Calculated properties

Crystal & Space group & Case & Method & Remark & Result & experimental value \\
\hline
Co10 Cu1 Ni1 & P3m1 & -1.6% biaxial strain in the (0001) plane & GGA-PBE & - & largest atomic spin magnetic moment 1.734 μ_B; avg. in-plane stress (+ = tension) -7.623 GPa & - \\
Bi2 Mn1 Se2 Te2 & R3m & - & PBE+D3(BJ) & - & largest atomic spin magnetic moment 4.210 μ_B & - \\
monoclinic MnSb2S4 & - & +1.5% biaxial strain in the (001) plane & rev-vdW-DF2 & - & largest atomic spin magnetic moment 4.207 μ_B; E_strained − E_unstrained 2.592 meV per atom; avg. in-plane stress (+ = tension) 1.258 GPa & - \\
trimanganese tetroxide & Fdd2 & -2.4% uniaxial strain along [001] & PBE+U & - & largest atomic spin magnetic moment 4.522 μ_B & unstrained Mn3O4 (hausmannite, I41/amd): ordered moment = 3.25 μB (for Mn, 4.7 K, octahedral B' site) \\
α-chromic oxide & - & at 2.5 GPa & rev-vdW-DF2 & - & largest atomic spin magnetic moment 2.613 μ_B & Cr2O3 (R-3c) at ambient pressure: ordered moment = 2.76 μB (for Cr, extrapolated to 0 K) \\
F4 Mn1 Ni1 & Cmmm & - & GGA-PBEsol & - & largest atomic spin magnetic moment 4.334 μ_B & - \\
Co1 Cs1 Ge1 O4 & Pna21 & - & r2SCAN meta-GGA & - & largest atomic spin magnetic moment 2.980 μ_B & - \\
Al1 Bi2 Fe1 O6 & R3 & +1.5% uniaxial strain along [0001] & WC & not the ground state & largest atomic spin magnetic moment 3.704 μ_B; E_strained − E_unstrained 1.423 meV per atom; uniaxial stress σ (positive in tension) 2.464 GPa & - \\
Rb3LiV2O7 & C2221 & - & PBE+U & - & largest atomic spin magnetic moment 0.000 μ_B & - \\
copper(I) chromite & C2/m & at 20 GPa & GGA-PBEsol & - & largest atomic spin magnetic moment 2.386 μ_B & CuCrO2 (R-3m): ordered moment = 2.8 μB (for Cr, give or take 0.2, the largest moment of an elliptical helix, at 5 K, by neutron diffraction, on a single crystal) \\
FeNiO2 & C2/m & +0.5% uniaxial strain along [010] & GGA-PBEsol & - & largest atomic spin magnetic moment 3.310 μ_B; E_strained − E_unstrained 0.136 meV per atom; uniaxial stress σ (positive in tension) 0.642 GPa & - \\
Co3 Fe5 Mn2 & P4/mmm & - & DFT-LDA & - & largest atomic spin magnetic moment 2.459 μ_B & - \\
Cr1 Mn1 P2 S6 & C2 & +1.5% biaxial strain in the (001) plane, other dimensions held & DFT-LDA & - & largest atomic spin magnetic moment 3.790 μ_B & - \\
Mn1 O4 Ti1 & Cmmm & - & rVV10 & - & largest atomic spin magnetic moment 2.647 μ_B & - \\
H12 N6 Ni1 O4 & C2/m & - & r2SCAN+rVV10 & - & largest atomic spin magnetic moment 1.571 μ_B & - \\
Ba2MnCu2O5 & Cmmm & - & r2SCAN meta-GGA & - & largest atomic spin magnetic moment 4.160 μ_B & - \\
Mg1 Mn1 Sc4 Se8 & F-43m & - & GGA-PBE & - & largest atomic spin magnetic moment 4.326 μ_B & - \\
Cr2 F2 Na2 O3 & C2/m & - & r2SCAN meta-GGA & - & largest atomic spin magnetic moment 2.850 μ_B & - \\
ScV2F11 & I4/mcm & - & r2SCAN meta-GGA & - & largest atomic spin magnetic moment 0.980 μ_B & - \\
LiNbO3-type nickel titanium oxide & - & +2% biaxial strain in the (0001) plane & r2SCAN meta-GGA & - & largest atomic spin magnetic moment 1.614 μ_B; E_strained − E_unstrained 8.071 meV per atom; avg. in-plane stress (+ = tension) 6.661 GPa & unstrained NiTiO3 (ilmenite, R-3): ordered moment = 2.25 μB (for Ni) \\
As1 Mn1 Na1 & P4/nmm & +2.4% biaxial strain in the (110) plane, other dimensions held & DFT-LDA & - & largest atomic spin magnetic moment 3.753 μ_B; E_strained − E_unstrained 6.700 meV per atom; avg. in-plane stress (+ = tension) 2.300 GPa & unstrained As1 Mn1 Na1 (PbFCl type, P4/nmm): ordered moment = 4.01 μB (for Mn, extrapolated to 0 K) \\
Cr1 Ga2 O8 Sr3 & P21 & - & PBE+U & - & largest atomic spin magnetic moment 2.080 μ_B & - \\
Fe2 Pd1 Zn1 & P4/mmm & - & rVV10 & not the ground state & largest atomic spin magnetic moment 2.691 μ_B & - \\
Cr1 Na1 Se2 & R-3m & - & DFT-LDA & - & largest atomic spin magnetic moment 2.888 μ_B & ordered moment = 2.3 μB (for Cr, neutron diffraction) \\